First-principles data

antifluorite lithium telluride (Fm-3m, #225), uniaxially strained by -1.2% along [111] by PET-MAD-S 1.6 (machine-learned potential) => volume 22.7 Å³ per atom; vs lab value: unstrained Li2Te (Fm-3m): volume = 22.93 Å³/atom (diffraction)
NaCl-type potassium iodide by PBE => volume 45.9 Å³ per atom; vs lab value: volume = 43.78 Å³/atom (diffraction)
normal spinel magnesium aluminate, -4.5% (001) biaxial strain by TPSS => volume 9.2 Å³ per atom; vs lab value: unstrained MgAl2O4 (Fd-3m): volume = 9.42 Å³/atom (diffraction)
TiMoGe2 (P4mm, #99) by PBEsol => volume 15.2 Å³ per atom
B2 ZnAu (Pm-3m, #221) by PBEsol => volume 15.3 Å³ per atom; vs lab value: volume = 15.48 Å³/atom (diffraction)
B1 scandium nitride, uniaxially strained by +1% along [001] by PET-OMAD-S (machine-learned potential) => volume 11.2 Å³ per atom; vs lab value: unstrained ScN (Fm-3m): volume = 11.39 Å³/atom (diffraction)
cubic magnesium silicide by PET-OMat-S (machine-learned potential) => volume 21.5 Å³ per atom; vs lab value: volume = 21.22 Å³/atom (diffraction)
AlBP2 (P3m1) by PET-OMat-S (machine-learned potential) => volume 16.1 Å³ per atom
CaBe2P2 (P-3m1, #164) by PBEsol => volume 15.6 Å³ per atom
hcp Mg (P63/mmc) by r2SCAN => volume 22.4 Å³ per atom; vs lab value: volume = 23.24 Å³/atom (diffraction)
zinc-blende beryllium sulfide by r2SCAN+D3(BJ) => volume 14.2 Å³ per atom
α-GeTe (R3m), -3% biaxial strain in the (0001) plane by PBEsol => volume 25.3 Å³ per atom; vs lab value: unstrained GeTe (Fm-3m): volume = 27.27 Å³/atom (diffraction)
cubic tantalum carbide, +1.6% (001) biaxial strain by PET-OMAD-S (machine-learned potential) => volume 11.2 Å³ per atom; vs lab value: unstrained TaC (Fm-3m): volume = 11.04 Å³/atom (diffraction)
alpha-cristobalite SiO2 (P41212), at 1.5 GPa by non-SCC DFTB (tight binding) => volume 12.2 Å³ per atom; vs lab value: SiO2 (P41212) at ambient pressure: volume = 14.36 Å³/atom (301 K, diffraction)
zinc-blende ZnSe, -0.75% (001) biaxial strain by r2SCAN+D3(BJ) => volume 22.2 Å³ per atom; vs lab value: unstrained ZnSe (F-43m): volume = 22.55 Å³/atom (diffraction)
Al4SbAs3 (P-43m, #215) by PET-OMAD-S (machine-learned potential) => volume 24.4 Å³ per atom